## Sm3Ru2Ge2 [Pbcm]
r2SCAN results
volume per atom: 21.5 Å3/atom
experiment: volume 21.26 Å³/atom (diffraction)

## HfYb2H8 [Imm2]
r2SCAN results
volume per atom: 8.8 Å3/atom

## Rb3YbV2O8 [P-3m1]
r2SCAN results
volume per atom: 17.2 Å3/atom

## Pu2InLiCl8 [P2/m]
r2SCAN+rVV10 results
volume per atom: 28.9 Å3/atom

## GaScCs2Se4 [Fddd]
r2SCAN+rVV10 results
volume per atom: 35.1 Å3/atom

## Co9Mn2Hf [R-3m]
r2SCAN results
volume per atom: 12.4 Å3/atom

## calcium tellurate [I4_1/a]
r2SCAN results
volume per atom: 13.2 Å3/atom
experiment: CaTeO4 (Pna21): volume 16.87 Å³/atom (293 K, diffraction)

## Sr2LaFe2O7 [I4/mmm]
r2SCAN+U results
volume per atom: 12.7 Å3/atom

## Cs3LiI4 [Cmcm]
r2SCAN+rVV10 results
volume per atom: 49.1 Å3/atom

## Co2TaB2 [P2_1/m]
r2SCAN results
volume per atom: 9.6 Å3/atom

## Ga2AuPd [C2/m]
r2SCAN results
volume per atom: 17.5 Å3/atom

## MgI2·H2O [Pnma]
r2SCAN+rVV10 results
volume per atom: 21.3 Å3/atom